DFT results

According to r2SCAN+rVV10, Hf2TiO6 in P42/mnm, tetragonal has a rigidity modulus of 111 GPa and a modulus of elasticity in tension of 288 GPa. At the rev-vdW-DF2 level, Ta5Te2 in I4/mmm, tetragonal shows a magnetic moment of 0.00 Bohr magnetons per atom. According to r²SCAN, a neutral missing O atom in SrPr2O4 in Pnma, orthorhombic (remark: 4f moments left out) has a vacancy-induced change in total magnetic moment of 0.00 μB. According to r²SCAN, the (10-17) face of Ti3Ni4Ga2 in R-3m, rhombohedral (no spin) has a surface formation energy of 1.88 J m⁻². At the r2SCANh level, Sn16O31Te in Fmm2, orthorhombic (no spin) shows a calculated band-gap energy of 0.63 eV. According to r²SCAN, the (001) face of Zr5Co4Ni in P4/mmm, tetragonal has a r2SCAN molecular adsorption energy of H2O of -0.86 eV. At the r²SCAN level, Y2MnSbO7 in C2/m, monoclinic shows a ρ_calc of 5.79 g/cm3 and a cohesive energy (E_coh) of 5.89 eV atom⁻¹. When Sb2Te3 (R-3m) is measured, the band gap is 0.28 eV. According to HSE06, α-Sb2Te3 has a calculated minimum direct band gap of 0.44 eV and a calculated band gap in the presence of spin-orbit coupling of 0.00 eV. According to r²SCAN, Ta2CrRe in Fm-3m, cubic (remark: the magnetic order is undecided) has a site magnetic moment (max.) of 1.06 μB, a magnetic polarization J of 0.14 T, an absolute value of the spin polarization at EF of 54 % and an energy of the lowest non-ferromagnetic order relative to the ferromagnetic state of 4 meV per magnetic atom. According to r2SCAN+U, Cr7(PO4)6 in P-1 has a bulk elastic modulus of 142 GPa. As measured, Na7Al2Sb5 (monoclinic) has a density of 3.6 g/cm³ (calculated from X-ray cell). According to r2SCAN+rVV10, Na7Al2Sb5 in P21/m, monoclinic has a ρ_calc of 3.67 g/cm3, a ΔE vs. competing phases of -29 meV atom⁻¹ and a cohesive energy (E_coh) of 2.61 eV atom⁻¹. As measured, BaCu2SnS4 (trigonal, P31) has a density of 4.574 g/cm³ (single crystal, calculated from X-ray cell). At the r²SCAN level, BaCu2SnS4 in P3121, trigonal shows a ρ_calc of 4.58 g/cm3, a ΔE vs. competing phases of -14 meV atom⁻¹ and a cohesive energy (E_coh) of 4.08 eV atom⁻¹. According to r²SCAN, the (11-21) surface of ZrCoSn in P-62m has a surface formation energy of 1.48 J m⁻². According to HSE06, TlZrF5 in P21/c, monoclinic has a calculated minimum direct band gap of 6.00 eV and a calculated band gap in the presence of spin-orbit coupling of 5.68 eV. According to r²SCAN, Ca2Zn7 in R-3m, rhombohedral has a ρ_calc of 5.56 g/cm3, a ΔE vs. competing phases of 6 meV atom⁻¹, a cohesive energy (E_coh) of 1.88 eV atom⁻¹ and a total density of states (TDOS) at EF of 0.31 per eV per atom. At the r2SCAN+rVV10 level, La3Cu3Bi4 in I-43d, cubic shows a ΔHf of -0.78 eV atom⁻¹. According to r²SCAN, TaCoB2 in Pnma, orthorhombic has a bulk elastic modulus of 314 GPa. According to r²SCAN, Nd4MgIr in F-43m, cubic (remark: 4f moments left out) has a magnetic moment of 0.00 Bohr magnetons per atom. According to RPBE, Ir3Se8 in R-3, rhombohedral (remark: +0.98 eV on another face) has an E_ads(O) from RPBE of 1.85 eV. According to r2SCAN+rVV10, ScZr2Sb in I-4, tetragonal has a rigidity modulus of 48 GPa and a modulus of elasticity in tension of 124 GPa. According to r²SCAN, a neutral missing O atom in La5Ir2O12 in C2/m, monoclinic (O-rich) has a defect formation energy of 3.12 eV. According to r²SCAN, La7PdNb24O72 in P1, triclinic has a ρ_calc of 5.07 g/cm3, a ΔE vs. competing phases of 34 meV atom⁻¹ and a cohesive energy (E_coh) of 6.77 eV atom⁻¹. According to r²SCAN, the (010) face of Pd3B in Pnma, orthorhombic (remark: on (010), next to Pd) has a dissociative adsorption barrier of gas-phase H2O (r2SCAN) of 0.66 eV, a r2SCAN E_act for H2O_ads dissociation of 1.25 eV, a r2SCAN transition-state energy for H2O dissociation of 0.658 eV and a r²SCAN co-adsorption energy of adjacent H2O fragments of -0.08 eV. At the r²SCAN level, Bi6TeO12 in R-3, rhombohedral shows a magnetic moment of 0.00 Bohr magnetons per atom. At the r2SCAN+rVV10 level, AgNb2Te4 in Pm shows a volume per atom of 25.9 A^3/atom. According to HSE06+TS, TiS3 in P21/m, monoclinic (scheme: MBD-FI, parts: layers) has an E_exf (HSE06+TS) of 28.4 meV/Å^2. At the G₀W₀@r2SCAN level, InGa2As3 in Cc shows a calculated electronic energy gap Eg in the G0W0 approximation of 1.02 eV. According to r²SCAN, the (011) surface of Ba3Pb2MgO8 in Pm has a surface formation energy of 0.57 J m⁻². According to r2SCAN+U, rock-salt CrN in Fm-3m has a calculated minimum direct band gap of 1.00 eV. According to HSE06, Tl4TeCl2 in I-42d, tetragonal has a calculated band-gap energy of 1.49 eV. At the r²SCAN level, RbNa3Li12Ge4O16 in I4/m shows a volume per atom of 10.9 A^3/atom. At the HSE06+D3 level, Sn2As2Se5 in P-3m1, trigonal shows a volume per atom of 23.2 A^3/atom.